{"formula": "RuNiSi4", "sg": "P4/mmm", "case": "(101) surface, 12.8 Å film", "xc": "MACE-MPA-0 (machine-learned potential)", "surface energy [J/m2]": 1.1}
{"formula": "ordered AlTe0.25Se0.375S0.375", "sg": "P3m1, No. 156", "xc": "PBE+D3(BJ)", "hole mass (harmonic mean over directions) [m_e]": 0.312}
{"formula": "In4O3Te3", "sg": "Cm", "case": "(010) surface, 6.3 Å film", "xc": "DFT (r2SCAN)", "electron affinity [eV]": 4.7}
{"formula": "Cs2SnI6(111) slab", "sg": "Fm-3m, No. 225", "case": "film thickness 20.0 Å", "xc": "PBEsol+D3", "electron affinity [eV]": 5.5}
{"formula": "MgZnO2", "sg": "R3m", "case": "(11-20) surface, 8.1 Å film", "experiment": "MgZnO2 (alloy, P63mc): band gap = 4.5 eV (film)", "xc": "DFT (PBEsol)", "computed smallest direct gap [eV]": 1.822}
{"formula": "NiCu4(100) slab", "sg": "C2/m, No. 12", "case": "film thickness 10.7 Å", "xc": "PW91", "work function [eV]": 4.5}
{"formula": "ordered Zr0.75Ti0.25N", "sg": "Pm-3m, No. 221", "case": "W_Ti, 1 in every 4 substituted", "xc": "DFT (PBE)", "lattice constant a [Å]": 4.526, "mean distance from the doped site to its 6 nearest neighbours [Å]": 2.307, "change in volume per atom [%]": -0.025}
{"formula": "NbWS2Te2", "sg": "P-6m2, No. 187", "case": "P_S, doped with 25% phosphorus", "xc": "DFT (LDA)", "density of states within about 0.4 eV of the Fermi level [states/eV per atom]": 0.672}